DFT results

ε1-Cu$_{3}$Ge, -1% uniaxial strain along [001] by MACE-MPA-0 (machine-learned potential) (remark: without LO-TO splitting) -> ω$_{max}$(Γ) 209 cm-1
tetragonal Li$_{4}$PoTe (space group P4/mmm) by hybrid DFT (HSE06) -> calculated electronic band gap 2.75 eV
orthorhombic RePt$_{2}$ (space group Cmcm) by DFT (r2SCAN) -> mean density of states in a window of roughly ±0.2 eV centred on E$_{F}$ 0.618 states/eV per atom
2H-YCuO$_{2}$ (space group P6$_{3}$/mmc) by hybrid DFT (HSE06) -> calculated electronic band gap 3.99 eV; vs observed: YCuO2 (phase not stated): optical gap = 3.5 eV
tetragonal NiAu$_{8}$ (space group I4/mmm) by DFT (r2SCAN) -> theoretical density 17.97 g/cc, average nearest-neighbor distance 2.819 Å, cell length a 8.713 Å, cell length c 3.979 Å, Au-site bond length averaged over the 12 nearest neighbours 2.881 Å
orthorhombic Y$_{2}$Ir$_{2}$Li (space group Immm) by hybrid DFT (HSE06) -> mean density of states in a window of roughly ±0.2 eV centred on E$_{F}$ 0.314 states/eV per atom
zinc blende BeSe, -2.4% biaxial strain in the (111) plane by DFT-PBEsol -> V/N 16.2 Å³/atom
hexagonal La$_{3}$CuAl$_{3}$Ge$_{2}$ (space group P-62m) by PET-MAD-S 1.6 (machine-learned potential) (remark: without LO-TO splitting) -> ω$_{max}$(Γ) 260 cm-1
rhombohedral HgO (space group R3m) by DFT (r2SCAN) -> V/N 17.6 Å³/atom; vs observed: HgO (Imm2): volume = 16.13 Å³/atom (diffraction)
orthorhombic ScMo$_{2}$B$_{4}$ (space group Immm) by PET-OMAD-S (machine-learned potential) -> E$_{form}$ -0.73 eV per atom
orthorhombic K$_{2}$PdS$_{2}$ (space group Cmc2$_{1}$) by HSEsol -> calculated electronic band gap 2.30 eV
tetragonal La$_{5}$LuIn$_{2}$N$_{2}$ (space group I4/mmm) by DFT (LDA) -> mean density of states in a window of roughly ±0.2 eV centred on E$_{F}$ 0.540 states/eV per atom
Ta4Ti2C3 (space group P31m) by hybrid DFT (HSE06) -> E$_{form}$ -0.77 eV per atom
tetragonal BeCN$_{2}$ (space group I-42d) by r2SCAN0 -> calculated electronic band gap 6.84 eV
trigonal ordered Sr$_{0.5}$Ca$_{0.5}$ZnSn (space group P3m1) by HSE12s (remark: doubtful: it relaxed to a cell whose proportions differ from the given one's by over 8%) -> calculated electronic band gap 0.00 eV
SrIr2B2N (space group I4/mmm), at 5 GPa by DFT (r2SCAN) -> mean density of states in a window of roughly ±0.2 eV centred on E$_{F}$ 0.261 states/eV per atom